First-principles data

Q: What does r2SCANh give for cubic Laves phase Fe₂Zr?
A: The μ_spin(Zr) is 0.90 Bohr magnetons and the μ_spin(Fe) is 2.89 Bohr magnetons.
When it is measured, the ordered moment is 0.32 μB (for Zr, opposite to the moments of iron, at 4.2 K, by polarised neutron diffraction, on a single crystal) and the ordered moment is 1.56 μB (MgCu2 type, for Fe).

Task: estimate the G₀W₀@HSE06 result for Zn₂MoO₇Te [P2₁] (on the r2SCAN structure).
Answer: calculated band gap Eg 6.1 eV

Q: What does BLYP give for BaTi₅O₁₁ (barium pentatitanate) [P2₁/c] (remark: of the electrons alone, at long wavelengths)?
A: The refractive index (RI) is 2.39 and the birefringence magnitude is 0.0603.

Task: estimate the PBE0 result for HgTe [F-43m].
Answer: enthalpy of formation -0.3 eV/atom
As measured, it has a formation enthalpy of -7.6 kcal/mol, or -0.165 eV/atom (298 K).

Q: What does PBEsol give for cubic perovskite rubidium calcium fluoride?
A: The bulk elastic modulus is 53 GPa.
Experiment gives it a bulk modulus of 50.33 GPa (cubic perovskite, 298 K, adiabatic, from single-crystal elastic constants, ultrasonic pulse).

Task: estimate the r2SCAN+D4 result for berthierite (FeSb₂S₄).
Answer: vL 3.91 km s⁻¹, transverse speed of sound 2.29 km s⁻¹ and Debye temperature θD 266 K
When FeSb2S4 (Pnma) is measured, the Debye temperature is 247 K (orthorhombic berthierite, ceramic, calorimetric, heat capacity below 6 K).

Q: What does revPBE+D3 give for Mn3Al2Si3O12 [Ia-3d] (remark: D3 may have made this false)?
A: The bulk elastic modulus is 166 GPa.
In the lab, it shows a bulk modulus of 178.8 GPa (spessartite, garnet, single crystal, 298 K, adiabatic, 95 mol% spessartite).

Q: What does G₀W₀@r2SCAN give for Nb₂K₃AsSe₁₁ [Cc] (on the r2SCAN+rVV10 structure)?
A: The calculated band gap Eg is 2.3 eV.

Task: estimate the vdW-DF-cx result for rock-salt ytterbium phosphide.
Answer: stiffness matrix element C33 189 GPa, stiffness matrix element C44 25.5 GPa and stiffness matrix element C66 25.5 GPa
Experimentally, it has a C44 of 62 GPa (NaCl structure, single crystal, Brillouin scattering).

Q: What does r2SCAN+rVV10, corrected for spin-orbit coupling give for ZrTe3O8 [Ia-3]?
A: The enthalpy of formation is -1.8 eV/atom.

Q: What does r2SCAN give for Bi₂MnTe₄ (manganese bismuth telluride) [R-3m]?
A: The a is 4.337 Å and the lattice parameter c is 42.743 Å.
In experiments on it, a = 4.331, c = 40.915 Å (powder X-ray diffraction refinement).

Task: estimate the LAK result for WOCl₄ (tungsten oxytetrachloride) [I4].
Answer: a 8.457 Å and lattice parameter c 3.995 Å
When WOCl4 (I4) is measured, a = 8.48, c = 3.99 Å.

Task: estimate the PBEsol result for skutterudite rhodium triantimonide.
Answer: stiffness matrix element C33 194 GPa, stiffness matrix element C44 48.8 GPa and stiffness matrix element C66 48.8 GPa

Task: estimate the r2SCANh result for gamma-CuBr [F-43m] (remark: without LO-TO splitting).
Answer: highest-frequency Γ mode without LO–TO splitting 133 cm^-1
When it is measured, the highest zone-centre phonon is 138 cm⁻¹ (single crystal, 80 K, Raman).

Q: What does PBE0 give for beta-cesium sulfate (remark: the highest polar mode's)?
A: The zone-centre transverse optical phonon frequency is 1157 cm^-1.

Q: What does PET-OMat, Reuss's bound at 300 K, on a structure that the potential relaxed and DFT didn't give for α-tin?
A: The bulk elastic modulus is 33 GPa.
In experiments on Sn (Fd-3m), the bulk modulus is 42.6 GPa (α (diamond cubic)).

Task: estimate the r2SCAN+D3 result for AlI₃ (aluminum iodide) [P2₁/c].
Answer: a 9.632 Å, unit cell dimension b 6.107 Å, lattice parameter c 11.977 Å and lattice angle β 107.98 °

Q: What does PBE give for LiCaAlF6 [P-31c]?
A: The a is 5.077 Å and the lattice parameter c is 9.756 Å.
When it is measured, a = 5, c = 9.65 Å (single crystal).

Task: estimate the rVV10 result for manganese metasilicate clinopyroxene (remark: in its own antiferromagnetic order).
Answer: magnetization M 0.0 μ_B/atom

Task: estimate the HSE06 with spin-orbit coupling result for BaCuSeF [P4/nmm] (on the r2SCAN structure).
Answer: calculated direct gap Eg^dir 2.47 eV
Experiment gives it a band gap of 3.0 eV (P4/nmm, 298 K, bulk, undoped).

Q: What does revPBE give for In₃La [Pm-3m]?
A: The average volume per atom is 28 A^3/atom.

Task: estimate the vdW-DF2 result for LaNiC₂ (lanthanum nickel carbide) [Amm2].
Answer: vL 5.59 km s⁻¹, transverse speed of sound 3.17 km s⁻¹ and Debye temperature θD 422 K
As measured, it has a Debye temperature of 445 K (orthorhombic Amm2, calorimetric, low-temperature specific heat).

Task: estimate the PBEsol-1/2 result for orthorhombic FeLuO₃ [Pnma] (on the r2SCAN+U structure).
Answer: calculated band gap Eg 1.6 eV
When it is measured, the optical gap is 2.06 eV (taking the gap as direct, at an unstated temperature, from a Tauc plot of absorbance, on a powder).

Q: What does HSEsol give for C15 NbCr2 [Fd-3m]?
A: The a is 6.822 Å.
Experiment gives it a = 6.99 Å (MgCu2 type).

Task: estimate the LDA result for B2 AgMg.
Answer: a 3.235 Å
When it is measured, a = 3.313 Å (295 K).

Q: What does vdW-DF-cx give for theta-copper dialuminide [I4/mcm]?
A: The enthalpy of formation is -0.2 eV/atom.
In experiments on it, the formation enthalpy is -9.75 kcal/mol, or -0.141 eV/atom (298 K).

Q: What does rev-vdW-DF2 give for perovskite potassium zinc fluoride?
A: The isotropic shear modulus is 36.4 GPa, the Young's modulus of a randomly oriented polycrystal is 94.3 GPa, the aggregate Poisson's ratio is 0.296, the stiffness matrix element C11 is 131 GPa, the stiffness matrix element C12 is 49.6 GPa and the stiffness matrix element C13 is 49.6 GPa.
Measurements on KZnF3 (Pm-3m) find a shear modulus of 39.2 GPa (perovskite, 295 K, Hill average of measured single-crystal constants, ultrasonic pulse), a Poisson's ratio of 0.289 (perovskite, 295 K, Hill average of measured single-crystal constants, ultrasonic pulse), a C11 of 134.5 GPa and a C12 of 52.7 GPa.

Q: What does PBE give for zinc-blende ZnS?
A: The vL is 5.33 km s⁻¹, the transverse speed of sound is 2.88 km s⁻¹ and the Debye temperature θD is 348 K.
In the lab, it shows a longitudinal speed of sound of 5.51 km/s (β), a transverse speed of sound of 2.78 km/s (from the shear modulus and density) and a Debye temperature of 339 K (zincblende, calorimetric, low-temperature limit).

Task: estimate the LDA result for gamma′-Fe4N [Pm-3m] (remark: in its own antiferromagnetic order).
Answer: magnetization M 0.0 μ_B/atom
Experimentally, it has a saturation moment per atom of 1.77 μB (γ′, antiperovskite, 0 K).

Task: estimate the PBE0 result for CaFe4Sb12 [Im-3].
Answer: a 9.247 Å
When it is measured, a = 9.171 Å (skutterudite).

Task: estimate the DD-r2SCANH with spin-orbit coupling result for defect chalcopyrite cadmium indium telluride (on the r2SCAN+rVV10 structure).
Answer: calculated direct gap Eg^dir 1.61 eV
Experimentally, it has a smallest direct gap of 1.25 eV (293 K, unpolarized, optical absorption).

Q: What does SCAN give for K2Ce(PO4)2 [I41/amd]?
A: The enthalpy of formation is -2.8 eV/atom.